DFT results

Mg4Zn3O7 in R-3m, no. 166, at 8 GPa / PBEsol / volume 9.1 Å³/atom
ScCuS2 in R-3m, no. 166 / SevenNet-0 (machine-learned potential) / volume 21.9 Å³/atom; vs observed: ScCuS2 (P3m1): volume = 18.40 Å³/atom (diffraction)
InAl3SbAs3 in P3m1, -1% biaxial strain in the (0001) plane / PBEsol / volume 25.3 Å³/atom
MgScAlTe4 in I-4, no. 82, -0.5% uniaxial strain along [110] / SevenNet-0 (machine-learned potential) / volume 34.9 Å³/atom
MgGa2O4 in Cmce, no. 64 / MS1 / volume 11.0 Å³/atom
In3S in Imm2, no. 44 / PBEsol / volume 25.3 Å³/atom
stumpflite (PtSb) / HISS+SOC / volume 20.3 Å³/atom; vs observed: volume = 20.10 Å³/atom (diffraction)
Li4MnTe4 in I-42m, no. 121 / PBEsol / volume 26.5 Å³/atom